compound, space group, system, method, result, experiment
Mn3CoSi4 (manganese cobalt silicide), R3, (0001) facet, r²SCAN, E_surf 1.98 J/m2, -
Sc3AgS, Pnma, -, isotropic Eliashberg theory in r²SCAN, isotropic Eliashberg Tc 0.0 K, -
Ti3B3N, Cmcm, -, r²SCAN, formation enthalpy -1.30 eV/atom, -
alpha-aluminum trifluoride, -, "temperature: 300, grain: 20", Boltzmann equation in r²SCAN, "mean κ_lat at T = 300 K obtained by solving the phonon Boltzmann equation with r2SCAN force constants 20.66 W m-1 K-1; lattice contribution to the thermal conductivity along the least conducting axis at 300 K, calculated by solving the BTE with the r²SCAN functional 18.24 W m-1 K-1; κL anisotropy (max/min) at 300 K from the r²SCAN phonon BTE 1.40; mean ratio of phonon line width to phonon frequency at 300 K (DFT-BTE, r2SCAN) 1.04 %; off-diagonal share of the lattice thermal conductivity at 300 K from r2SCAN Boltzmann transport 2.57 %; mean phonon thermal conductivity κph at 300 K and 20 nm grain size calculated with the r2SCAN functional 11.49 W m-1 K-1", "AlF3 (phase not stated): thermal conductivity = 0.31 W/(m K) (cross-plane, 0.194-0.544 um film on sapphire)"
zirconium thallium carbide MAX phase, -, -, r²SCAN, average volume per atom 18.6 A^3/atom, -
Y2FeCrO6 (yttrium iron chromium oxide), P21/c, (111) facet, r²SCAN+U, E_surf 1.50 J/m2, -
Sc2S (scandium sulfide), P4/nmm, -, r²SCAN, average volume per atom 20.6 A^3/atom, -
Sr3Nb2O7 (strontium niobium oxide), Cmcm, -, r²SCAN, ρ_calc 5.55 g/cm^3; energy above the convex hull of competing phases 11 meV/atom; energy of cohesion 6.25 eV/atom; DOS(EF) 0.22 per eV per atom, -
Zn2InGaO5, P63/mmc, -, HSE06, calculated band-gap energy 3.06 eV, "band gap = 3.16 eV (powder, diffuse reflectance)"
Ca-Ir-Sn compound CaIrSn2, Cmcm, -, r²SCAN, ρ_calc 8.77 g/cm^3; energy above the convex hull of competing phases -47 meV/atom; energy of cohesion 4.56 eV/atom; DOS(EF) 0.35 per eV per atom, -
In-Sn compound In3Sn, C2/m, -, r²SCAN, spin polarization P of the electric current (P < 0 for minority spin) 0.00 %; lowest plasma frequency ωp along any direction 8.61 eV; largest principal value of the plasma frequency tensor 9.52 eV; ρλ product 8.3 10⁻¹⁶ Ω m²; ρλ figure of merit along the optimum axis 7.7 10⁻¹⁶ Ω m²; highest ρλ among the transport axes 9.5 10⁻¹⁶ Ω m², -
silver bismuth tungstate, C2/m, "gap: HSE06, wavelength: 589, thickness: 500", "r²SCAN with spin-orbit coupling, by independent particles and with the shift to HSE06's gap, at long wavelengths", independent-particle refractive index with SOC in the long-wavelength limit 2.29; Δn(ω→0) (IPA+SOC) 0.112, -